* hexagonal N6 Ti1 Zr5 (space group P-6m2): PBEsol cell volume per atom 11 Å³ per atom
* NbTeSe, sheet: LDA electronic density of states near the Fermi level (within about 0.2 eV) 1.022 states/eV per atom, average in-plane Young's modulus of the sheet 73.09 N/m
* orthorhombic Nb1 Se8 W3 (space group Pmm2): r2SCAN+rVV10 formation enthalpy -0.7 eV/atom
* trigonal Ag2 Co5 Cu1 (space group P3m1), -2.25% equibiaxial strain in (0001), other strain components zero: MACE-MPA-0 (machine-learned potential) E(ε) − E(0) 17.12 meV per atom, mean in-plane stress (negative in compression) -9.988 GPa
* LiPtIn2 (space group Fm-3m): PBEsol electronic density of states near the Fermi level (within about 0.2 eV) 0.248 states/eV per atom, mean Fermi velocity ⟨vF⟩ 10.87 10⁵ m/s, Drude plasma energy ħω_p averaged over directions 6.979 eV, direction-averaged resistivity scaling figure of merit (ρ0λ) 11.88 10⁻¹⁶ Ω m²
* HfZrO4 (space group P-4m2): PET-MAD-S 1.6 (machine-learned potential) cell volume per atom 11 Å³ per atom
* PbSnO3 (space group P4mm): PBEsol (remark: without LO-TO splitting) highest Γ-point phonon frequency 645 cm^-1
* orthorhombic Ni3 Si5 Tb2 (space group Ibam): PBE formation enthalpy -0.8 eV/atom
* InGa3B4O12 (space group R32), -2.4% biaxial strain in the (0001) plane: MACE-MPA-0+D3(BJ) (machine-learned potential) cell volume per atom 9 Å³ per atom
* trigonal Cd2 Mg1 S2 Se1 (space group P3m1), under 2 GPa pressure: PBE a-axis lattice constant 4.150 Å, lattice constant c 10.20 Å, mass density 4.280 g cm⁻³, mean distance to the closest neighbouring atom 2.524 Å, mean distance between the cadmium site and the 4 closest atoms 2.568 Å
* β-Si3N4, -1.5% (10-10) biaxial strain: PBEsol lattice constant c 2.867 Å, mass density 3.238 g cm⁻³, mean distance to the closest neighbouring atom 1.725 Å, d_min(Si–first shell) 1.723 Å, maximum distance from Si to its first-shell neighbors 1.740 Å, lattice strain Δd/d0 of the (10-10) planes 1.112 %; vs expt.: unstrained Si3N4 (β, P63/m): density 3.2 g/cm³; unstrained Si3N4 (β, hexagonal, P63/m): a = 7.607, c = 2.909 Å
* trigonal B1 Ga2 In3 N6 (space group P3m1): PET-OMAD-S (machine-learned potential) (remark: without LO-TO splitting) highest Γ-point phonon frequency 1112 cm^-1
* Sb1 Sc1 Se1 Te2, two-dimensional crystal: r2SCAN (remark: doubtful) ionization potential 6.1 eV
* cubic Cu5 Lu1 (space group F-43m), -2% (001) biaxial strain: PBE electronic density of states near the Fermi level (within about 0.2 eV) 0.509 states/eV per atom
* orthorhombic K4 P2 Zn1 (space group C222_1), +1.5% (001) biaxial strain: LDA E(ε) − E(0) 1.820 meV per atom, mean in-plane stress (negative in compression) 0.681 GPa
* rhombohedral Bi2 Te3 (space group R-3m), under 4.5 GPa pressure: LDA bulk modulus B 67 GPa; vs expt.: Bi2 Te3 (R-3m) at ambient pressure: bulk modulus 37.4 GPa (at room temperature)
* defect chalcopyrite ZnGa2Se4, +2% (001) biaxial strain: GLLB-SC computed bandgap 2.3 eV; vs expt.: unstrained ZnGa2Se4 (defect chalcopyrite, I-4): band gap 2.2 eV (298 K, approximate)
* y-Y2Si2O7, ε_[100] = +2%, uniaxial: PET-OMat-S (machine-learned potential) E(ε) − E(0) 1.882 meV per atom, axial stress under uniaxial loading (tensile positive) 2.319 GPa
* ZrGe2SiO8 (space group Cmmm), +0.8% biaxial strain in the (001) plane: revPBE cell volume per atom 11 Å³ per atom
* orthorhombic Fe2 Mn1 Ni7 Ru2 (space group Pmmm): PBE mass density 9.250 g cm⁻³, mean distance to the closest neighbouring atom 2.515 Å, a-axis lattice constant 3.575 Å, lattice parameter b 3.657 Å, lattice constant c 10.70 Å, mean distance between the ruthenium site and the 12 closest atoms 2.558 Å
* rhombohedral Sb (space group R-3m), +1% (0001) biaxial strain: PBE+D3 cell volume per atom 32 Å³ per atom; vs expt.: unstrained Sb (R-3m): volume 29.99 Å³/atom (78 K, diffraction)
* Mg2AgBiO4 (space group Pmc21): PBE computed bandgap 0.0 eV
* tetragonal Ba1 P2 Ru2 (space group I4/mmm): PBEsol cell volume per atom 19 Å³ per atom
* orthorhombic Ge1 Hf1 O8 Si2 (space group P222_1): revPBE computed bandgap 3.8 eV